DFT results

Zn4Ga3Al (C2/m) by r²SCAN → volume 17.0 Å³/atom
Pd2Pt6In (P42/mnm) by r²SCAN → volume 15.6 Å³/atom
AsLaPt3 (I4mm, tetragonal) by r²SCAN → volume 19.3 Å³/atom
As4H3KO12 (P1, triclinic) by r²SCAN → volume 12.1 Å³/atom
Ni2Se3 (R-3c) by r²SCAN → volume 17.4 Å³/atom
Co2Nb4NiSe12 (C2/m, monoclinic) by r²SCAN+rVV10 → volume 21.0 Å³/atom
Cl5PuRb2 (Pnma, orthorhombic) by r²SCAN+rVV10 → volume 29.0 Å³/atom; vs experiment: volume = 29.81 Å³/atom (diffraction)
BaAu2Bi4 (P42/mnm) by r²SCAN+rVV10 → volume 29.4 Å³/atom
Fe9O32P8 (P-1, triclinic) by r²SCAN+U → volume 12.9 Å³/atom
Ti2NiCu3 (Fddd) by r²SCAN → volume 12.8 Å³/atom
Au4CaZn9 (I4/mcm, tetragonal) by r²SCAN → volume 16.8 Å³/atom
FeHf2Pd9 (P4/mmm, tetragonal) by r²SCAN → volume 15.3 Å³/atom
Cr6GaGe (Pm-3) by r²SCAN → volume 13.1 Å³/atom
BaCaMgPSb (Cmc21, orthorhombic) by r²SCAN+rVV10 → volume 30.1 Å³/atom
RbTlHgTe2 (P2/c) by r²SCAN+rVV10 → volume 38.0 Å³/atom
Sr2AuZn3Sn4 (P-4m2) by r²SCAN → volume 24.6 Å³/atom